First-principles data

1. SrPd2Al3 [P6/mmm]: r2SCAN meta-GGA V/N 18.8 Å^3/atom
2. Cd4Hg2STe5 [P3m1], -2% biaxial strain in the (0001) plane: TM V/N 32.3 Å^3/atom
3. cesium sodium indium bromide Cs2NaInBr4 [P2/m, #10]: DFT (PBEsol) V/N 37.8 Å^3/atom
4. zinc nickel aluminum phosphide ZnNi4AlP [P4/mmm, #123]: r²SCAN+rVV10 V/N 11.6 Å^3/atom
5. Cd2SeTe [P-4m2, #115], -1.5% uniaxial deformation along [001]: Stillinger-Weber (force field) V/N 30.6 Å^3/atom
6. RaAuSF [P4/nmm, #129]: DFT (PBEsol) V/N 21.3 Å^3/atom
7. CrCu3TeSe3 [R3m]: HISS V/N 23.9 Å^3/atom
8. Hg2SeTe [I-42d, #122]: r2SCAN meta-GGA V/N 32.5 Å^3/atom
9. Ag4Zn2SnGeS8 [P1, #1]: PET-OMat-S (machine-learned potential) V/N 22.9 Å^3/atom
10. intermetallic BaSr3Pd4Ag2 [C2, #5]: DFT (PBEsol) V/N 24.1 Å^3/atom
11. Sn2TiS2Se4 [P-3m1, #164]: rVV10 V/N 24.7 Å^3/atom
12. RbLiI2O6 [Pm, #6]: SevenNet-l3i5 (machine-learned potential) V/N 20.6 Å^3/atom
13. SrZnO2 [P3121]: SevenNet-l3i5 (machine-learned potential) V/N 15.8 Å^3/atom; vs experiment: SrZnO2 (Pnma): volume = 13.90 Å³/atom (diffraction)
14. TiSiC2 [P3m1]: HSE06 hybrid DFT V/N 11.5 Å^3/atom
15. indium gallium aluminum arsenide InGa2AlAs4 [Amm2, #38], -1% uniaxial deformation along [100]: r²SCAN-L V/N 24.2 Å^3/atom
16. V5Mo [P2/m]: MACE-MPA-0 (machine-learned potential) V/N 13.7 Å^3/atom
17. HfZr2GeC4 [P3m1, #156]: PET-OMAD-S (machine-learned potential) V/N 15.0 Å^3/atom
18. Cs4TlI4Cl [I4, #79], -0.8% uniaxial deformation along [100]: DFT-LDA V/N 47.6 Å^3/atom
19. strontium cadmium silicide SrCdSi [P63/mmc, #194]: HSE06 hybrid DFT V/N 26.7 Å^3/atom
20. intermetallic Ca3La2 [R-3m, #166]: r2SCAN meta-GGA V/N 40.9 Å^3/atom
21. BS [P-3m1]: rev-vdW-DF2 V/N 13.8 Å^3/atom
22. intermetallic SrPdNi [Imma, #74]: r2SCAN meta-GGA V/N 18.4 Å^3/atom
23. intermetallic SrMgLaIn [P4mm, #99]: DFT (PBEsol) V/N 31.7 Å^3/atom
24. Mg2SeTe [R-3m]: DFT (PBEsol) V/N 22.9 Å^3/atom